First-principles data

Within MACE-MPA-0 (machine-learned potential), GdAuSn in F4̄3m is found to have a V/N of 26.1 Å^3/atom.

PbCuS₂ in P4/mmm (fixed PbCuSe₂ cell) was studied in DFT (LDA), where its computed Eg equals 0.00 eV.

Within DFT-PBE, TaMoCN in Pmm2 is found to have a ρ_calc of 11.73 g/cm³, an avg. NN distance rNN of 2.200 angstrom, a unit-cell edge length a of 2.853 angstrom, a b-axis length of 2.958 angstrom, a lattice parameter c of 5.080 angstrom and an average distance from the Mo site to its 6 nearest neighbors of 2.206 angstrom.

Within DFT-PBE, ZrSiC₂ in P3m1 (remark: doubtful: it includes the strain energy of another functional's geometry) is found to have a formation energy of -0.05 eV/atom.

Within PET-OMat-S (machine-learned potential), K2MoCl3Br3 in R3m (remark: without LO-TO splitting) is found to have a highest Γ-point phonon frequency of 305 cm⁻¹.

LiMnAsO₄ (lithium manganese arsenate) in I4̄ was studied in DFT-PBE, where its unit-cell edge length a equals 4.979 angstrom, its lattice parameter c equals 7.952 angstrom, its ρ_calc equals 3.383 g/cm³, its avg. NN distance rNN equals 1.819 angstrom, its shortest O–X distance (X in the first shell) equals 1.727 angstrom and its longest O bond length in the first coordination shell equals 1.727 angstrom.

SnO₂ (stannic oxide) in C222₁ was studied in DFT-PBEsol (remark: doubtful), where its mh* (harmonic average over directions) equals 6.484 m0.

Within PBEsol+D3, a freestanding sheet of PbHgSe₂ is found to have a me* of 0.12 m0.

Measurements on ZrSi2 (Cmcm) find a = 3.706, b = 14.735, c = 3.672 Å (diffraction, on the paper's own axes). Measurements on unstrained ZrSi2 (Cmcm) find a density of 4.9 g/cm³ (theoretical density). Within DFT-PBEsol, ZrSi2 in Cmcm (+1% biaxial strain in the (001) plane) is found to have a unit-cell edge length a of 3.709 angstrom, a b-axis length of 14.71 angstrom, a lattice parameter c of 3.638 angstrom, a ρ_calc of 4.930 g/cm³, an avg. NN distance rNN of 2.571 angstrom and a shortest Si–X distance (X in the first shell) of 2.408 angstrom.

Within DFT-PBE, K₅Sr₂As₃ in I4/mmm is found to have a ρ_calc of 2.689 g/cm³, an avg. NN distance rNN of 3.394 angstrom, a unit-cell edge length a of 5.468 angstrom, a lattice parameter c of 24.61 angstrom and an average first-shell bond length around the As site of 3.489 angstrom.

A freestanding sheet of InS (indium(II) sulfide) (uniaxial strain εyy = +1.6%, y in-plane and ⊥ shortest lattice vector) was studied in DFT-r2SCAN, where its total energy per atom referenced to zero strain equals 1.536 meV atom⁻¹ and its uniaxial stress as force per unit width (positive for tension) equals 0.939 N/m.

Within DFT-HSE06, ZrSi₅N₈ in R3̄m is found to have a computed Eg of 2.91 eV.

Within DFT-PBE, Sr₂ZrTiO₆ in I4/m ((110) plane strained biaxially by +3%, remaining dimensions unchanged) (remark: doubtful) is found to have a me* of 0.84 m0.

Within r²SCAN+D3(BJ), antifluorite disodium oxide (strained +3% in shear between [001] and [110]) is found to have a total energy per atom referenced to zero strain of 1.059 meV atom⁻¹ and a τ_shear of 0.938 GPa.

Ta2Nb3MoC6 in P3m1 (-2% biaxial strain in the (11-20) plane) was studied in DFT-r2SCAN, where its computed Eg equals 0.00 eV.

AlGa₃P₃As in Cm was studied in DFT-r2SCAN, where its V/N equals 20.9 Å^3/atom.